At the CHGNet 0.3.0 (machine-learned potential) level, LiBi [P4/mmm] (at 4 GPa) (remark: doubtful: it relaxed to a cell whose proportions differ from the given one's by over 8%; without LO-TO splitting) shows a top optical phonon of 253 cm⁻¹.
At the PET-OMAD-S (machine-learned potential) level, B1 InN (initial space group Cmcm) shows an energy relative to the zinc blende structure of 154.4 meV/atom.
At the DFT-PBE level, MgLi [Pm$\bar{3}$m] (same cell size and shape as MgAu) shows a density of states within about 0.2 eV of the Fermi level of 0.385 states/eV per atom and a mean Fermi velocity of 9.092 10⁵ m/s.
At the DFT-r2SCAN level, In$_{2}$NAs [P$\bar{4}$m2] (same cell size and shape as In$_{2}$NP) shows a bulk modulus of 108 GPa.
According to DFT (LDA), In$_{2}$PSb [R3m] (at 8 GPa) has a density of states within about 0.2 eV of the Fermi level of 0.041 states/eV per atom.
According to RPBE, GePdNi$_{2}$Si$_{4}$ [Pm] (same cell size and shape as PtPdNi$_{2}$Si$_{4}$) has a density of states within about 0.2 eV of the Fermi level of 0.403 states/eV per atom.
At the DFT-PBEsol level, Ga$_{4}$Al$_{4}$N$_{7}$P [Cm] (+2.4% biaxial strain parallel to (010)) shows a longest distance from Ga to its first shell of neighbours of 2.212 Å and a strain normal to the (010) plane of -1.400 %.
According to MACE-MPA-0 (machine-learned potential), Li$_{2}$Ni$_{3}$SbO$_{8}$ [R$\bar{3}$m] (+1.5% biaxial strain parallel to (0001)) has a volume of 10.7 Å³ per atom.
According to WC, BaSrO$_{2}$ [R$\bar{3}$m] (-1.5% biaxial strain parallel to (0001)) has a volume of 18.3 Å³ per atom.
At the PET-OMAD-S+D3(BJ) (machine-learned potential) level, ZrGe2N4 [R3m] (+1.5% uniaxial strain along [0001]) shows an energy relative to the unstrained cell of 1.778 meV/atom and a uniaxial stress, positive in tension of 3.466 GPa.
According to optB86b-vdW, TiNi$_{2}$In [Fm$\bar{3}$m] (+0.75% biaxial strain parallel to (001)) has a density of states within about 0.2 eV of the Fermi level of 0.889 states/eV per atom and a mean Fermi velocity of 2.793 10⁵ m/s.
At the MS2 level, Ga$_{2}$O$_{3}$ [R$\bar{3}$] (remark: doubtful: it includes the strain energy of another functional's geometry) shows an energy relative to the C2/m structure of 18.84 meV/atom.
According to DFT-PBE, SiGe [I$\bar{4}$m2] (-2.4% biaxial strain parallel to (001)) has a volume of 21.8 Å³ per atom.
At the DFT-PBEsol level, rhombohedral BaTiO$_{3}$ [R3m] (uniaxial ε_[0001] = -4.5%, ε$_{⊥}$ = 0) (remark: doubtful) shows a mean distance to the nearest neighbour of 2.078 Å, a shortest distance from O to its first shell of neighbours of 1.917 Å and a longest distance from O to its first shell of neighbours of 1.917 Å.
At the DFT (LDA) level, GeBiSbS$_{4}$ [I$\bar{4}$m2] shows a lowest optical phonon at the zone centre (negative if imaginary) of -161.3 cm⁻¹.
According to RPBE, AgP$_{2}$VSe$_{6}$ [C2] has a density of states within about 0.2 eV of the Fermi level of 0.472 states/eV per atom, a spin polarisation near the Fermi level of 99.74 % and a largest spin moment on one atom of 1.857 μB.
At the RPBE level, Zr$_{2}$WTiSi$_{4}$ [Pm] (-0.8% axial strain in the [100] direction) shows a density of states within about 0.2 eV of the Fermi level of 0.542 states/eV per atom.
According to DFT-PBE, MoRe [Cmm2] has an energy of formation of 0.12 eV per atom.
At the DFT-PBE level, ScTaC$_{2}$ [Fd$\bar{3}$m] shows a density of states within about 0.4 eV of the Fermi level of 0.153 states/eV per atom.
At the DFT-r2SCAN level, VSeO$_{5}$ [Pnma] (remark: doubtful) shows a density of states within about 0.4 eV of the Fermi level of 0.153 states/eV per atom and a spin polarisation near the Fermi level of 99.50 %.
According to DFT-PBEsol, Bi3Sb [Pm] (+0.75% uniaxial strain along [001]) has a volume of 33.7 Å³ per atom.
At the MACE-MPA-0 (machine-learned potential) level, a 2D sheet of NbSe$_{2}$ (-0.75% in-plane biaxial strain) shows a lowest optical phonon at the zone centre (negative if imaginary) of 114.9 cm⁻¹.
According to DFT-PBE, cubic perovskite CsCaCl$_{3}$ has a volume of 32.6 Å³ per atom.
In the lab, Cs2SnBr6 (Fm-3m) shows a bulk modulus of 11 GPa (powder, synchrotron X-ray diffraction to 20 GPa). At the DFT-PBEsol level, vacancy-ordered double perovskite Cs2SnBr6 [Fm-3m] shows a bulk modulus of 11 GPa.